Q: What does AM05 give for NbRu [P4/nmm]?
A: The volume per atom is 15.6 Å³/atom.
When NbRu (P4/mmm) is measured, the volume is 15.21 Å³/atom (diffraction).

Q: What does SevenNet-l3i5 (machine-learned potential) give for CrNi4 [I4/m]?
A: The volume per atom is 10.9 Å³/atom.

Task: estimate the r2SCAN+rVV10 result for Mg2CdN2 [C2/m].
Answer: volume per atom 14.4 Å³/atom

Task: estimate the PBEsol result for RbYF4 [P4/mmm].
Answer: volume per atom 15.9 Å³/atom

Task: estimate the PBEsol result for Fr2NbSeI3Cl2 [Cm].
Answer: volume per atom 37.6 Å³/atom

Task: estimate the HSE06 result for BaLaSc2O6 [Fm-3m].
Answer: volume per atom 13.8 Å³/atom

Q: What does HSE06 give for ordered Cd0.5Hg0.5S [I-42d]?
A: The volume per atom is 25.7 Å³/atom.

Task: estimate the PBEsol result for PbSr3S4 [P4/mmm].
Answer: volume per atom 26.5 Å³/atom

Task: estimate the mBEEF result for CsB3S5 [P1].
Answer: volume per atom 24.6 Å³/atom

Task: estimate the PBEsol result for NiPtPd8Bi2 [C2/m].
Answer: volume per atom 15.7 Å³/atom

Task: estimate the OFR2 result for Ta4Mo [R-3m].
Answer: volume per atom 17.2 Å³/atom

Q: What does MACE-MPA-0 (machine-learned potential) give for TaVMn4Ga2 [I4/mmm]?
A: The volume per atom is 13.2 Å³/atom.

Q: What does rigid-ion Morse (force field) give for argutite (germanium oxide) (ε_biax = +1% in the (110) plane)?
A: The volume per atom is 9.5 Å³/atom.
As measured, unstrained GeO2 (P42/mnm) has a volume of 9.20 Å³/atom (diffraction).

Q: What does GFN1-xTB (tight binding) give for h-boron nitride (uniaxially strained by -0.75% along [1-100])?
A: The volume per atom is 9.3 Å³/atom.
Experimentally, unstrained BN (P63/mmc) has a volume of 9.04 Å³/atom (diffraction).

Q: What does vdW-DF3-opt2 give for ZrAuIn [F-43m]?
A: The volume per atom is 22.4 Å³/atom.

Q: What does r²SCAN give for Zr3PdCu2Al3 [P-62m]?
A: The volume per atom is 16.9 Å³/atom.

Task: estimate the TPSS result for Mg3BN3 [P4/mmm] (+1.5% biaxial strain in the (001) plane).
Answer: volume per atom 11.1 Å³/atom
As measured, unstrained Mg3BN3 (P63/mmc) has a volume of 12.46 Å³/atom (diffraction).

Q: What does PBEsol give for Ti4PAsBiSb [P2/m] (ε_biax = +1.5% in the (001) plane)?
A: The volume per atom is 18.9 Å³/atom.

Task: estimate the HISS result for vanadia [P-1] (at 6 GPa).
Answer: volume per atom 11.6 Å³/atom
Experimentally, V2O5 (Pmmn) at ambient pressure has a volume of 12.80 Å³/atom (292 K, diffraction).

Task: estimate the LDA result for MgSc2B6 [P6/mmm].
Answer: volume per atom 9.4 Å³/atom

Q: What does AM05 give for Ti2PdPtZn2In2 [P-4m2]?
A: The volume per atom is 16.1 Å³/atom.

Task: estimate the HSE06 result for Si5C [P3m1].
Answer: volume per atom 16.7 Å³/atom

Task: estimate the PBEsol result for Ga2Al5P4As3 [R3m].
Answer: volume per atom 21.4 Å³/atom

Q: What does PBEsol give for C49 HfSi2 [Cmcm] (+0.5% biaxial strain in the (010) plane)?
A: The volume per atom is 16.0 Å³/atom.
In experiments on unstrained HfSi2 (Cmcm), the volume is 16.23 Å³/atom (diffraction).